DFT results

Sc4GeO8 [C2/m], (110) surface, 8.9 Å film by EV93 -> ionization potential 5.03 eV
Sc₃RuGa₂Al₃ intermetallic [No. 189], (101̄0) surface, thickness t = 11.4 Å by HSEsol -> theoretical Eg 0.00 eV
Ta5Ti2C7 [R-3m], Sc substituting for Ti, 25% Sc by DFT (PBEsol) -> density of states within about 0.4 eV of the Fermi energy 0.282 states/eV per atom
RuNi₆Zn intermetallic [No. 123], neutral ruthenium antisite on the zinc site (RuZn), cell size N_atoms = 32 by PBEsol+DMFT -> largest local d moment surviving at long times in the paramagnet 0.502 μB, highest instantaneous on-site magnetic moment of the d electrons 1.587 μB
Ca₅Ge₃O [No. 69] by hybrid DFT (HSE06) -> density of states within about 0.4 eV of the Fermi energy 0.428 states/eV per atom
titanium gold gallium carbide Ti₄AuGaC₂ [No. 187] by MACE-MPA-0 (machine-learned potential) (remark: without LO-TO splitting) -> highest optical phonon frequency at Γ 514 1/cm
CrClBr2 [C2/m], sheet, 2 layers by hybrid DFT (HSE06) -> conduction band minimum below the vacuum level 4.47 eV
Mo₄TeSe₂S₅, atomically thin sheet by TASK (remark: doubtful) -> conduction band minimum below the vacuum level 3.67 eV
Fe2Ni7 [P-31m] by DFT (r2SCAN) -> density of states within about 0.2 eV of the Fermi energy 0.840 states/eV per atom, degree of spin polarisation around EF -65.38 %, largest local magnetic moment (spin contribution) 3.010 μB
FeCo₈Ni₃ intermetallic [No. 162] by DFT (PBEsol) -> formation energy from the elements 0.01 eV per atom
hafnium tantalum vanadium carbide Hf₂Ta₃VC₆ [No. 12], (100) surface, thickness t = 9.4 Å by HSE12s -> WF 3.52 eV
BaCaAsF [No. 129] by DFT-LDA (remark: doubtful: it includes the strain energy of another functional's geometry) -> formation energy from the elements -2.24 eV per atom
Y3RuGa3Ge2 [P31m], neutral Ge-on-Ga antisite, 27-atom cell by DFT (r2SCAN) -> average nearest-neighbor outward relaxation at the defect site 0.010 Å, largest atomic shift in the host crystal 0.062 Å
titanium tantalum antimonide Ti₅TaSb₂ [No. 115] by hybrid DFT (HSE06) -> density of states within about 0.4 eV of the Fermi energy 1.093 states/eV per atom
VMo₃ intermetallic [No. 225], (110) surface, thickness t = 8.7 Å by DFT-LDA (remark: doubtful) -> density of states within about 0.2 eV of the Fermi energy 0.818 states/eV per atom
lanthanum manganese aluminum sulfide La₃MnAlS₇ [No. 173], gallium at the manganese position (GaMn), sublattice concentration 1/4 by hybrid DFT (HSE06) (remark: not the ground state) -> theoretical gap between the highest occupied and lowest unoccupied levels 0.305 eV, net spin magnetisation per cell 14 μB, largest local magnetic moment (spin contribution) 4.273 μB
Ba₇Sr₄Ca intermetallic [No. 164], (101̄0) surface, thickness t = 5.8 Å by DFT (r2SCAN) -> WF 2.35 eV
RaI₃Br [No. 1] by SCAN+rVV10 (remark: doubtful: it includes the strain energy of another functional's geometry) -> formation energy from the elements -1.56 eV per atom
thortveitite (scandium disilicate) [No. 12], carbon at the silicon position (CSi), sublattice concentration 1/6 by DD-r²SCANH -> theoretical max. energy gap near EF 7.718 eV, theoretical gap between the highest occupied and lowest unoccupied levels 7.718 eV
calcium iron nitride Ca₃FeN₃ [No. 63], (001) surface, thickness t = 12.4 Å by DFT (r2SCAN) -> conduction band minimum below the vacuum level 2.96 eV
BaPtIn₂ intermetallic [No. 63], (110) surface, thickness t = 8.4 Å by MVS -> WF 3.53 eV
theta-MnN [I4/mmm], Co substituting for Mn, 1 in 16 by DFT (PBEsol) -> density of states within about 0.4 eV of the Fermi energy 0.546 states/eV per atom, degree of spin polarisation around EF 3.02 %, net spin magnetisation per cell 2.348 μB, largest local magnetic moment (spin contribution) 2.734 μB
YNi2In [P63/mmc], (10-10) surface, 7.5 Å film by hybrid DFT (HSE06) -> theoretical Eg 0.00 eV
2H-tungsten diselenide by GW (G0W0@HSE06) -> theoretical max. energy gap near EF 1.561 eV, theoretical gap between the highest occupied and lowest unoccupied levels 1.561 eV; vs observed: band gap = 1.2 eV (2H)